Simulation summary

## CsCl-type PdIn, +1.5% biaxial strain in the (111) plane
HSE06 results
calculated band gap: 0.0 eV
experimental value: unstrained PdIn (B2, Pm-3m): band gap = 0 eV (a metal, no gap)

## La2YAlO6 (I4/m)
PBEsol results
remark: doubtful
hole mass (harmonic mean over directions): 2.015 m_e

## TiCo2Al5 (I4/mmm)
EAM (force field) results
remark: doubtful: it relaxed to a cell whose proportions differ from the given one's by over 8%
bulk modulus: 77 GPa

## RbCuF6 (R-3)
PBEsol results
calculated band gap: 0.7 eV

## NaCdPS4 (I-4)
PBEsol results
volume: 26 Å³ per atom

## CsBiS2 (R3m)
r²SCAN results
elastic constant C33: 77.14 GPa
elastic constant C44: 20.71 GPa
Poisson's ratio (Hill average): 0.275
longitudinal speed of sound in a polycrystal: 3.533 km/s
transverse speed of sound in a polycrystal: 1.969 km/s
elastic Debye temperature: 208.2 K

## MoMnIrGe (F-43m), +1% uniaxial strain along [001]
PBEsol results
remark: doubtful
density of states within about 0.2 eV of the Fermi level: 0.337 states/eV per atom
mean Fermi velocity: 3.371 10⁵ m/s
spin polarisation near the Fermi level: 45.32 %
largest spin moment on one atom: 2.640 μB
magnetocrystalline anisotropy (positive for an easy axis): 0.030 meV/atom
magnetocrystalline anisotropy per volume (positive for an easy axis): 0.348 MJ/m³

## PtNb2S6 (C2/m), +1.2% biaxial strain in the (001) plane
r2SCAN+D3(BJ) results
volume: 20 Å³ per atom

## vanadium monophosphide (I41md)
PBEsol+DMFT results
largest lasting moment of a d shell in the paramagnet: 0.097 μB
largest instantaneous moment of a d shell: 1.841 μB
mass enhancement of the quasiparticles: 1.235

## Hg2SeTe (I212121)
r²SCAN results
energy relative to the P-4m2 order with 33% unlike pairs: -1.992 meV/atom

## ZrIr7 (Fm-3m)
HSEsol results
volume: 14 Å³ per atom

## lead metastannate (I4/mcm), +1.5% biaxial strain in the (001) plane, other dimensions held
r²SCAN results
calculated band gap: 2.0 eV
experimental value: unstrained PbSnO3 (Fd-3m): band gap = 2.8 eV (powder, UV-vis diffuse reflectance)

## AuCd2AlTe4 (I-42m)
r²SCAN results
shear modulus (Hill average): 16.98 GPa
Young's modulus (Hill average): 45.51 GPa
elastic constant C11: 61.51 GPa
elastic constant C12: 40.07 GPa
elastic constant C13: 40.64 GPa

## Mg2Cd3InCu2 (C222)
HSE06 results
density of states within about 0.2 eV of the Fermi level: 0.244 states/eV per atom

## PtTiGeSi (P4mm)
PET-OMat-S (machine-learned potential) results
volume: 16 Å³ per atom

## Sn3GeTe4 (Cmmm)
PBEsol results
density: 6.600 g/cm³
mean distance to the nearest neighbour: 3.053 Å